Cu3Ir (space group I4/mmm) / DFT-PBEsol / atomic volume 12.2 Å³/atom
Gd2Ag5Al5 (space group Pmmm) / PBE+U / atomic volume 19.4 Å³/atom
ordered HfSn0.5Si0.5O4 (space group I-4m2), -1.5% equibiaxial strain in (110) / DFT-PBEsol / strain energy 5.185 meV atom⁻¹ / ⟨σ∥⟩ (tension positive) -4.560 GPa
KLaTi2O6 (space group Amm2) / DFT (LDA) / conduction-band effective mass 0.90 mₑ
CrTaN2 (space group P-6m2) / PET-OMat-S (machine-learned potential) (remark: not the ground state) / elastic tensor component C44 133.9 GPa / Poisson's ratio (Voigt–Reuss–Hill average) 0.233 / vL (polycrystal) 6.667 km s⁻¹ / transverse sound velocity vt of the polycrystalline aggregate 3.932 km s⁻¹ / elastic Debye temperature θD 607.9 K
GeBiInSe4 (space group I-4m2), under 2 GPa pressure / DFT-r2SCAN (remark: doubtful) / average DOS within approximately ±0.2 eV of the Fermi level 0.094 states/eV per atom
YH2F (space group P4/mmm) / PET-MAD-S 1.6 (machine-learned potential) / atomic volume 19.6 Å³/atom
alpha-quartz SiO2 (space group P3221), +1% biaxial strain in the (0001) plane / BKS (force field) / lowest optical phonon frequency at Γ (imaginary shown as negative) 163.8 cm⁻¹
PdAs2S6 (space group C2/m), on the lattice of PdSb2S6 / rev-vdW-DF2 / mean nearest-neighbor separation 2.293 angstrom / ⟨dNN⟩ (As site, 5-fold coordination) 2.607 angstrom
ordered Sb1.5P0.5As2Ga (space group R3m) / PBE+D3(BJ) (remark: doubtful: the cells may differ in a second way, such as a distortion that only some of them made, so their differences needn't come from the stated change) / average DOS within approximately ±0.2 eV of the Fermi level 0.083 states/eV per atom
Zr2SnBaO6 (space group Pmm2), -3.6% equibiaxial strain in (010) / DFT (LDA) (remark: doubtful) / mh* (harmonic average over directions) 1.230 mₑ
GaCr2 (space group I4/mmm) / DFT-r2SCAN / E_form 0.12 eV atom⁻¹
FeCrTe2 (space group P-3m1) / DFT-PBEsol / average DOS within approximately ±0.2 eV of the Fermi level 0.472 states/eV per atom / average Fermi velocity 3.875 10⁵ m/s / spin polarization ratio near the Fermi energy 69.35 % / maximum atom-resolved spin moment 2.815 μB
RuCo2NiSi8 (space group Cm), +2% uniaxial strain along [001], other dimensions held / DFT-r2SCAN / average DOS within approximately ±0.4 eV of the Fermi level 0.329 states/eV per atom
CuSe (space group P63mc) / DFT-PBEsol / average DOS within approximately ±0.2 eV of the Fermi level 0.711 states/eV per atom / average Fermi velocity 5.000 10⁵ m/s / ΔE relative to P63/mmc 12.39 meV atom⁻¹
K2AgNbS4 (space group Fddd) / PET-MAD-S 1.6 (machine-learned potential) / atomic volume 27.9 Å³/atom; vs lab value: volume 27.62 Å³/atom (diffraction)
Al3PAs2 (space group Imm2), -2% strain applied along the [010] axis / DFT (LDA) / conduction-band effective mass 0.34 mₑ
GeSi2N4 (space group Cc), -3% strain along [001], no Poisson relaxation / DFT-PBEsol / conduction-band effective mass 0.77 mₑ
MoNbSSe3 (space group P3m1) / GFN1-xTB (tight binding) / atomic volume 18.2 Å³/atom
Li2O (space group Fm-3m), +1.2% equibiaxial strain in (110) / rigid-ion Morse (force field) / lowest optical phonon frequency at Γ (imaginary shown as negative) 465.5 cm⁻¹
ordered CdS0.125Se0.875 (space group Pm) / PET-OMAD-S+D3(BJ) (machine-learned potential) / atomic volume 26.8 Å³/atom
TaTiN2 (space group P-6m2) / DFT (LDA) / atomic volume 9.7 Å³/atom
CuK2Sb (space group Cmcm), +2% equibiaxial strain in (001) / DFT-PBE / atomic volume 34.2 Å³/atom
byströmite (MgSb2O6), (001) biaxial strain, ε∥ = +3%, ε⊥ = 0 / DFT-PBE (remark: doubtful) / average electronic part of the relative permittivity 4.598 / n∞ (orientational average) 2.144; vs lab value: unstrained MgSb2O6 (bystromite, P42/mnm): refractive index 1.885 (at 589 nm)